Formula, Symmetry, experimental value, Theory, Highest mode slope [cm-1/GPa], Highest mode Gruneisen parameter, Least Gruneisen parameter of modes from 50 cm-1, Bulk modulus [GPa]
SrAg2Sn2, I4/mmm, -, r2SCAN, 6.4, 2.11, 1.8, 56
MoO₅P, "Cc, no. 9", -, r2SCAN+U, 3.7, 0.17, -0.74, 51
Pd₂Te₃, "P3̄m1, no. 164", -, r2SCAN+rVV10, 2.5, 1.05, 0.8, 73
Ta3P6TeO24, R3, -, r2SCAN, 3.3, 0.14, -0.6, 50
ordered Ba₀.₅Ca₀.₅As, "P6̄m2, no. 187", -, r2SCAN+rVV10, 4.3, 0.83, 0.83, 44
Co₂K₆O₅, "P4₂/mnm, no. 136", -, r2SCAN+U, 12.6, 0.78, -1.6, 40
CsCl-type AlRu, -, bulk modulus = 208 GPa, r2SCAN, 2.8, 1.94, 1.94, 221
3R beta-CuSCN, R3m, -, r2SCAN, 6.0, 0.12, -0.27, 45
B2 IrAl, Pm-3m, -, r2SCAN, 2.8, 2.34, 2.34, 251
monoclinic CoGe, -, -, r2SCAN, 3.2, 1.45, 0.88, 164
cubic CuLaO₃, -, -, r2SCAN, 6.8, 2.10, 1.09, 194
rhombohedral AgBiSe2, R-3m, -, r2SCAN, 3.5, 1.40, 1.0, 61
BaSe₂, "C2/c, no. 15", -, r2SCAN+rVV10, -1.8, -0.26, -0.26, 34
tetragonal As₂BaNi₂, -, -, r2SCAN, 3.7, 1.07, 1.06, 71
Ga₂GeO₅, "Pnnm, no. 58", -, r2SCAN, 5.6, 0.78, -4.7, 133
ordered Hg₀.₇₅Cd₀.₂₅S, "I4̄2m, no. 121", -, r2SCAN+rVV10, 7.4, 1.61, 1.2, 62
AgInMg₂Se₄, "I4̄2m, no. 121", -, r2SCAN+rVV10, 9.6, 1.75, -1.1, 52
Cu₂MgS₄Si, "Pmn2₁, no. 31", -, r2SCAN, 6.8, 1.06, -0.8, 80
Heusler Co₂GaMn, "Fm3̄m, no. 225", -, r2SCAN, 2.5, 1.67, 1.67, 188
SrAg2, Imma, -, r2SCAN, 5.6, 1.90, 0.4, 45
LuNiO₃, "P2₁/c, no. 14", -, r2SCAN+U, 5.8, 1.93, 0.85, 201
AlH₆K₂Li, "R3̄m, no. 166", -, r2SCAN, 35.4, 0.65, 0.26, 28
Cu₂Si₂Y, "I4/mmm, no. 139", -, r2SCAN, 5.9, 1.66, 1.6, 125
AgInW2O8, P2/c, -, r2SCAN, 1.3, 0.16, -0.1, 110
Ba₂Cu₃O₆Tm, "P4/mmm, no. 123", -, r2SCAN, 7.0, 1.05, 0.63, 96
Ga₁₂PtY₄, "Im3̄m, no. 229", -, r2SCAN, 4.2, 1.72, 1.4, 89
Rh₃W, "P6₃/mmc, no. 194", -, r2SCAN, 1.9, 2.43, 1.5, 311
AgAs₂F₁₂, "P1̄, no. 2", -, r2SCAN+rVV10, 4.0, 0.12, 0.05, 23
Ag₂BeS₄Sn, "I4̄, no. 82", -, r2SCAN, 14.2, 1.86, 0.7, 66
ordered ZnTe₀.₁₂₅Se₀.₈₇₅, "F4̄3m, no. 216", -, r2SCAN, 6.5, 1.91, -1.4, 63
NiO₄W, "P2/c, no. 13", "bulk modulus = 137 GPa (monoclinic wolframite, powder, high-pressure synchrotron XRD)", r2SCAN+U, 3.5, 0.69, -0.37, 173
rhombohedral BaBiO₃, "R3̄, no. 148", BaBiO3 (C2/m): bulk modulus = 157 GPa (high-pressure X-ray diffraction), r2SCAN, 6.0, 1.36, 0.41, 119